Computed values

r2SCAN gives PrRbO2 in R-3m a volume of 19.3 Å3/atom.

HSE06 predicts that BeCd3Te4 in P-43m has a calculated minimum direct band gap of 2.09 eV and a calculated band gap with SOC of 1.79 eV.

Boltzmann equation in PET-MAD, on a structure that the potential relaxed and DFT didn't gives Al2CO in Pna21 (temperature: 300) an off-diagonal share of the lattice thermal conductivity at room temperature in an MLIP-based BTE calculation of 2.00 %, a fraction of the scattering of heat-carrying phonons arising from four-phonon (4ph) processes at room temperature in a Boltzmann transport calculation with a machine learning interatomic potential (MLIP) of 5.0 %, a phonon mean free path at 50% cumulative lattice thermal conductivity at room temperature (BTE, machine-learning potential) of 43.5 nm, an a-axis lattice thermal conductivity at room temperature (BTE, machine-learned potential) of 21.69 W/m·K, a κ_ph,b (300 K, MLIP + BTE) of 27.44 W/m·K and a lattice thermal conductivity along [001] at room temperature obtained by solving the BTE with MLIP force constants of 27.20 W/m·K.

PBEsol, from the Fermi surface predicts that HoPdGa in Pnma has an average plasma frequency of 4.00 eV.

Ziman's formula (on r2SCAN's electron-phonon coupling, with PBEsol's spin-orbit correction) gives AlW3 in Pm-3n a phonon-limited (1/ρ)(dρ/dT) at room temperature of 0.363 % per K.

r2SCAN+U+rVV10 predicts that Sn3Co3Li4Sb2O16 in Cm has a volume of 11.1 Å3/atom.

r2SCAN gives ZnPdF6 in R-3 a G-modulus of 30 GPa and an elastic modulus of 72 GPa.

r2SCAN, of the electrons alone, at long wavelengths gives CdCN2 in R-3m a birefringence of 0.648 and a refr. index of 2.035.

r2SCAN+rVV10 gives Bi2Sn3In2 in Pnnm a mass density of 8.33 g/cc, an energy above the convex hull of competing phases of 138 meV atom⁻¹, an E_coh of 2.85 eV atom⁻¹ and a total DOS at the Fermi energy of 0.44 per eV per atom.

In experiments on GaF3 (R-3c), the bulk modulus is 28 GPa (powder, angle-dispersive X-ray diffraction up to 10 GPa). r2SCAN gives GaF3 in R-3c an incompressibility of 43 GPa.

HSE06 predicts that ReNa2Br6 in R-3 has a calculated minimum direct band gap of 2.86 eV and a calculated band gap with SOC of 2.59 eV.

r2SCAN+rVV10 gives BeTe in F-43m a maximum electromechanical coupling coefficient k_t² of 0.7 %, a maximum longitudinal piezoelectric coefficient d_33 of 2.43 pC/N, a piezoelectric coefficient e_33 along the direction of its maximum of 0.26 C/m2, a maximum effective transverse piezoelectric coefficient e31,f of 0.22 C/m2, a maximum piezoelectric voltage constant g_33 of 33.3 mV m/N and a maximum energy harvesting figure of merit e31,f²/ε of 0.7 GPa.

r2SCAN+rVV10 gives Sn3S4 in C2/m a volume of 24.2 Å3/atom.

r2SCAN+rVV10 predicts that the AlHg2CuSe4(102) surface in I-4 (remark: may be polar) has a surface energy per unit area of 0.57 J/m².

r2SCAN+rVV10 predicts that the (210) surface of HfMoSi in Pnma has an E_vac − E_F of 4.50 eV.

r2SCAN+rVV10 predicts that the BaP4Te2(101) surface in Pnma has a VBM depth below vacuum of 4.75 eV.

anisotropic Eliashberg theory in r2SCAN predicts that CuTi4O2 in Cmcm has an anisotropic Eliashberg T_c (r2SCAN, with any spin-orbit correction) of 4.0 K.

r2SCAN predicts that HfScN2 in R-3m has an E_f of -2.13 eV atom⁻¹.

r2SCAN0 predicts that GaMgLiF6 in P42nm has a calculated minimum direct band gap of 10.34 eV, a mass density of 3.86 g/cc and an energy above the convex hull of competing phases of -18 meV atom⁻¹.

phonons alone in r2SCAN, at 300 K gives TiSc2N3 in P-3m1 (spin-orbit: if heavy) a ρ_ph(300 K) from r2SCAN with any SOC correction of 22.57 uOhm cm and a conduction-electron mean free path at room temperature calculated with r2SCAN plus any correction for spin-orbit interaction of 7.3 nm.

r2SCAN gives Ba5Cr5O14 in P-3m1 an incompressibility of 105 GPa.

r2SCAN gives the (101) surface of Sc2GaP in Cmcm a surface energy per unit area of 1.03 J/m².

r2SCANh gives Bi2CuFeO6 in P21/c a maximum atomic magnetic moment μ_max of 3.82 Bohr magnetons and a net magnetization of 0.30 T.

r2SCAN, Reuss's bound at 300 K gives Ni2Co7 in P-31m a r2SCAN Reuss-averaged bulk modulus at room temperature of 204.9 GPa.

Measurements on Tm2Te4O11 (C2/c) find a volume of 14.14 Å³/atom (diffraction). r2SCANh predicts that Tm2Te4O11 in C2/c has a volume of 14.0 Å3/atom.

r2SCAN gives the (10-11) surface of Sc4InN3 in P63/mmc a surface energy per unit area of 1.58 J/m².

strained cells' stresses (r2SCAN+rVV10) predicts that Rb2Zn3SiAs4 in C222 has an AMSET input longitudinal modulus of 63 GPa.

r2SCAN predicts that RhNiScSi3 in I4/mmm has a ρ_ph(300 K) along the best-conducting direction (r2SCAN) of 32.34 uOhm cm.

r2SCAN gives CdNaPO4 in Pnma a mass density of 4.29 g/cc, an energy above the convex hull of competing phases of -33 meV atom⁻¹ and an E_coh of 4.63 eV atom⁻¹.

HSE06+D3 predicts that La2SeS2 in P-3m1 (temperature: 300) has a lattice thermal conductivity along the most conductive direction at room temperature from the Boltzmann transport equation with HSE06 of 5.01 W/m·K, an orientation-averaged phonon thermal conductivity at room temperature excluding phonon-isotope scattering (BTE with the HSE06 hybrid functional) of 4.49 W/m·K, a 4-phonon scattering normalised by total scattering for heat-transporting modes at room temperature (phonon Boltzmann equation, HSE06 hybrid DFT) of 7.0 %, a Λ at κ_cum/κ_L = 0.5 (HSE06 phonon BTE, 300 K) of 33.6 nm, a κ_L along a at room temperature (HSE06, BTE) of 4.20 W/m·K and a κ_L along b at room temperature (BTE, HSE06) of 4.20 W/m·K.

r2SCAN+U predicts that the NiMgP2O7(20-1) surface in C2 has a surface energy per unit area of 0.91 J/m².

When SrSb2O6 (P-31m) is measured, the band gap is 5.0 eV (powder, optical). HSE06 gives PbSb2O6-type SrSb2O6 in P-31m a calculated bandgap energy of 4.83 eV.